- NiPdScMg (#216): WC formation energy per atom -0.6 eV atom⁻¹
- AlCu4Y5 (#123): r²SCAN formation energy per atom -0.3 eV atom⁻¹
- MgBeCd4Se6 (P3m1): HSE06 computed electronic band gap 1.8 eV
- AgNi2Co3Sb6 (#148): PET-OMat-S (machine-learned potential) wavenumber of the lowest-lying optical phonon at the Brillouin zone centre (negative if imaginary) 72.80 1/cm
- ordered Si0.5Ge0.5O2 (#82): RPA@r²SCAN formation energy per atom -2.4 eV atom⁻¹
- chalcopyrite GaCuS2, uniaxial [100] strain of +1.5%: LDA computed electronic band gap 1.0 eV; vs measured: unstrained GaCuS2 (I-42d): band gap = 2.53 eV
- WPt4 (I4/m): HSE06 computed electronic band gap 0.0 eV
- NiNb3O8 (#8): r²SCAN average volume per atom 13 Å3/atom
- ZnN6 (#5), +0.8% (010) biaxial strain: CHGNet 0.3.0 (machine-learned potential) elastic strain energy 0.125 meV/atom, mean in-plane stress σ∥ (positive = tensile) 0.150 GPa
- chalcopyrite AlAgSe2, uniaxial [001] strain of -1%: HSE03 computed electronic band gap 2.1 eV; vs measured: unstrained AlAgSe2 (I-42d): band gap = 2.7 eV (powder, diffuse reflectance)
- Al2Ag6Ni3Ir (#156), with the lattice vectors of IrNi3Cu6Al2: r²SCAN+rVV10 computed electronic band gap 0.0 eV
- NiPt2Fe (#123), uniaxial [100] strain of -1%: PBEsol magnetization M 1.2 μB per atom
- In4ScY3 (#229): PET-OMAD-S (machine-learned potential) Hill shear modulus 21.56 GPa, Young's modulus (Voigt–Reuss–Hill average) 57.95 GPa, elastic stiffness coefficient c11 69.24 GPa, elastic stiffness coefficient c12 58.33 GPa, elastic stiffness coefficient c44 48.74 GPa, Voigt-Reuss-Hill Poisson ratio ν_VRH 0.344
- monoclinic TaInO4, +1% (010) biaxial strain: PBEsol threshold energy for strong absorption (10 per micrometer) 4.018 eV, R at 589 nm 16.61 %, refractive index n (λ = 589 nm) 2.376, extinction coefficient k at 589 nm 0.000, refractive index n (λ = 193 nm) 1.857, extinction coefficient k at 193 nm 1.549
- C9H9ClO3 (#4), under an applied pressure of 1 GPa: rVV10 wavenumber of the lowest-lying optical phonon at the Brillouin zone centre (negative if imaginary) 35.07 1/cm
- LiMgP (#129): HSE12 computed electronic band gap 0.6 eV; vs measured: LiMgP (F-43m): optical gap = 2.43 eV (taken as a direct gap, at an unstated temperature)